Simulation summary

[r2SCAN+rVV10] tetragonal HfHgTl2S4 [I-42m]: volume = 25.2 Å³/atom
[r2SCAN+rVV10] rhombohedral GaPoI [R3m]: volume = 36.4 Å³/atom
[r2SCAN] orthorhombic CoLuB4 [Cmcm]: volume = 8.9 Å³/atom
[HSE06] K3TaS4 [I-43m]: volume = 29.9 Å³/atom [experiment: K3TaS4 (Pnma): volume 29.71 Å³/atom (293 K, diffraction)]
[r2SCAN+U] orthorhombic chromium(III) oxychloride [Pmmn]: volume = 16.6 Å³/atom
[r2SCAN] hexagonal NiMn2Mg2As3 [P6_3/mmc]: volume = 18.1 Å³/atom
[r2SCAN] Os2Al3 [I4/mmm], no spin: volume = 13.7 Å³/atom
[r2SCAN] tetragonal FeCuBr4 [P-42c]: volume = 29.2 Å³/atom
[r2SCAN] Li2PdC2 [Immm]: volume = 13.9 Å³/atom
[PBE] orthorhombic TlAsO3 [Pbcm]: volume = 18.6 Å³/atom
[r2SCAN+rVV10] CsC8P [C2/m]: volume = 14.4 Å³/atom
[r2SCAN+rVV10] orthorhombic bismuth oxide [Pmn2_1]: volume = 18.5 Å³/atom [experiment: Bi2O3 (P-421c): volume 16.88 Å³/atom (diffraction)]
[r2SCAN] rhombohedral Mo3ThCs2O12 [R3]: volume = 18.8 Å³/atom [experiment: Mo3ThCs2O12 (Pnnm): volume 19.08 Å³/atom (293 K, diffraction)]
[PBE] tetragonal Mo5As4 [I4/m]: volume = 17.1 Å³/atom
[r2SCAN] Ni6ZnSn [Fm-3m]: volume = 11.9 Å³/atom
[r2SCAN] La4C [P-31m]: volume = 32.5 Å³/atom
[HSE06] hexagonal ammonium fluoride: volume = 10.2 Å³/atom [experiment: volume 10.17 Å³/atom (diffraction)]
[r2SCAN] rhombohedral Mg3Ca3Sb4 [R-3m]: volume = 29.1 Å³/atom
[PBE] monoclinic ordered Cs0.5Li0.5F [C2/c]: volume = 18.7 Å³/atom [experiment: volume 17.88 Å³/atom (diffraction)]
[r2SCAN+U] monoclinic Fe3Co2Cs3O10 [C2]: volume = 19.7 Å³/atom
[r2SCAN+rVV10] hexagonal Hf4Ge2Te3 [P6_3/mmc]: volume = 24.0 Å³/atom
[PBE] orthorhombic Rh5Ru3 [Cmmm]: volume = 13.9 Å³/atom
[PBE] cubic RhSm [Pm-3m]: volume = 21.4 Å³/atom [experiment: volume 20.78 Å³/atom (diffraction)]
[HSE06+D3] orthorhombic yttrium oxychloride [Pmmn]: volume = 21.0 Å³/atom [experiment: YOCl (P4/nmm): volume 16.75 Å³/atom (diffraction)]